1. Ca$_2$Sr$_3$Ba$_4$ (space group C2/m): vdW-DF3-opt2 DOS within ~0.2 eV of E$_F$ 1.447 states/eV per atom
2. WTa$_5$C$_6$ (space group C2/m), N$_\text{C}$ (next to 4 Ta and 2 W), 1/18 substitution: hybrid DFT (HSE06) (remark: doubtful: it includes the strain energy of another functional's geometry) substitution energy E$_{sub}$ -0.76 eV
3. Ni$_2$PdPtFe$_6$ (space group P4mm): PBEsol+DMFT highest long-lived on-site d-electron moment in the paramagnetic (PM) phase 2.552 Bohr magnetons, largest unscreened (instantaneous) d-shell local moment 2.771 Bohr magnetons
4. Ni$_2$VTe$_3$ (space group P2$_1$/m): rVV10 volume per atom 22.4 Å³/atom
5. CrB-type GaSc(100) slab, 15.8 Å thick: OFR2 work function 3.71 eV
6. Ag$_2$GeTe$_3$ (space group Cmc2$_1$): hybrid DFT (HSE06) unit-cell parameter a 13.37 Å, unit-cell edge length b 7.758 Å, c lattice constant 7.307 Å, ρ$_{calc}$ 5.881 g/cm3, average distance from each atom to its closest neighbor 2.647 Å, shortest interatomic distance 2.558 Å
7. Pd$_3$Zr(100) slab (space group I4/mmm), 5.9 Å thick: DFT (LDA) work function 4.61 eV
8. ilmenite-type TiMgO$_3$, C$_\text{O}$, 1/24 substitution: hybrid DFT (HSE06) substitution energy E$_{sub}$ 9.19 eV
9. NiCo$_3$ (space group I4/mmm): DFT (r2SCAN) net spin moment 1.56 Bohr magnetons per atom
10. Ti2TaNbAl10Hg2 (space group P4mm), middle pair: BLYP (remark: doubtful: it includes the strain energy of another functional's geometry) energy change ΔE on forming the pair from isolated defects -0.627 eV
11. BiGaZn (space group F$\bar{4}$3m), H$_\text{i}^{0}$, 24-atom simulation cell, with respect to the elemental phases: MS-PBEl (remark: doubtful: it includes the strain energy of another functional's geometry) defect formation enthalpy ΔH$_f$ 0.85 eV
12. Sn$_3$TaSSe$_7$ (space group Pm), ultrathin sheet, layer number N = 1: DFT (r2SCAN) work function 5.37 eV
13. Ti$_4$N (space group Pm$\bar{3}$m), Ti$_\text{i}^{0}$, 35-atom cell, N-rich growth conditions: rev-vdW-DF2 (remark: doubtful: it includes the strain energy of another functional's geometry) defect formation enthalpy ΔH$_f$ 4.32 eV
14. SnCs$_3$PSe$_7$ (space group P$\bar{1}$), V$_\text{Cs}^{0}$ (9-fold site), 24-atom simulation cell: PBE0 calculated largest gap near E$_F$ 1.690 eV, calculated E$_{LUMO}$ − E$_{HOMO}$ 1.276 eV, net μ$_{spin}$ per cell 1 Bohr magnetons, maximum atom-resolved spin moment 0.380 Bohr magnetons [expt.: undoped SnCs3PSe7 (triclinic, P-1): band gap = 2.09 eV]
15. MgZn2P2, (11-20) film, about 8 Å thick (on the ordered crystal's own axes), with Cd for the outermost Zn: optB88-vdW valence band maximum below the vacuum level 4.45 eV
16. Zn$_2$Cd$_5$Se$_3$Te$_4$ (space group R3m): M06-SX calculated largest gap near E$_F$ 1.062 eV, calculated E$_{LUMO}$ − E$_{HOMO}$ 1.062 eV
17. LaNiGeN (space group P4/nmm), neutral La vacancy, 32-atom cell: DFT (LDA) DOS within ~0.4 eV of E$_F$ 0.451 states/eV per atom
18. UOSe (space group P4/nmm), Cl$_\text{Se}$, 25% Cl doping: MS-B86bl net μ$_{spin}$ per cell 8.993 Bohr magnetons, maximum atom-resolved spin moment 2.252 Bohr magnetons
19. Al$_4$GaScN$_6$ (space group P3m1), O$_\text{N}$ (site 2 of 6), 1/24 substitution: DFT (r2SCAN) net μ$_{spin}$ per cell 0.984 Bohr magnetons, maximum atom-resolved spin moment 0.172 Bohr magnetons
20. MoW$_2$Si$_5$C$_8$ (space group R3m), Ge$_\text{C}$ (site 1 of 8), 12.5% Ge doping: OFR2 DOS within ~0.4 eV of E$_F$ 0.396 states/eV per atom
21. δ-Sb$_2$Te, Se$_\text{Te}$ (3-fold site), 8.33% Se doping: r²SCAN+D3(BJ) (remark: doubtful) DOS within ~0.4 eV of E$_F$ 0.151 states/eV per atom
22. NiCo$_4$Si$_{10}$ (space group I4/mmm), Mn$_\text{Co}$ (site 1 of 2), 12.5% Mn doping: PBEsol+DMFT highest long-lived on-site d-electron moment in the paramagnetic (PM) phase 1.094 Bohr magnetons, largest unscreened (instantaneous) d-shell local moment 1.980 Bohr magnetons
23. Bi$_2$SnBa, (001) thin film, thickness ≈ 9 Å, indices referred to the ordered cell: hybrid DFT (HSE06) work function 3.90 eV
24. TlPdYb (space group P31m), Zr$_\text{Yb}$, 1/9 substitution: DFT-PBEsol substitution energy E$_{sub}$ 0.75 eV
25. HgMgTe$_2$(11$\bar{2}$0) slab (space group P3m1), 6.9 Å thick: hybrid DFT (HSE06) average distance from each atom to its closest neighbor 2.759 Å, film thickness measured between the outermost atomic centers 5.024 Å, shortest interatomic distance 2.725 Å
26. AgPd$_3$S$_4$ (space group P4$_2$/m), V$_\text{Pd}^{0}$ (site 2 of 2), 32-atom simulation cell, with respect to the elemental phases: DFT (r2SCAN) defect formation enthalpy ΔH$_f$ 2.35 eV
27. Sn$_2$HgZnCu$_4$Se$_6$Te$_2$ (space group Cm): DFT-PBEsol calculated band gap 0.00 eV
28. Ga$_4$Al$_2$PBi$_3$Sb$_2$ (space group P1): DFT-PBEsol mixing enthalpy with respect to R3 Ga$_4$Al$_2$PSb$_5$ and R3 Ga$_4$Al$_2$PBi$_5$ -2.984 meV atom⁻¹
29. B20 NiSi (space group P213): MACE-MPA-0 (machine-learned potential) volume per atom 11.2 Å³/atom [expt.: NiSi (Pnma): volume = 12.09 Å³/atom (diffraction)]
30. ScSbO$_4$ (space group I4$_1$md), V$_\text{Sb}^{0}$, 24-atom simulation cell: vdW-DF-cx net μ$_{spin}$ per cell 5 Bohr magnetons, maximum atom-resolved spin moment 0.858 Bohr magnetons
31. AuSbS$_2$ (space group P$\bar{1}$): MGGAC m$_e$* 0.40 mₑ
32. SnV(10$\bar{1}$1) slab (space group P6/mmm), 7.6 Å thick: hybrid DFT (HSE06) calculated band gap 0.00 eV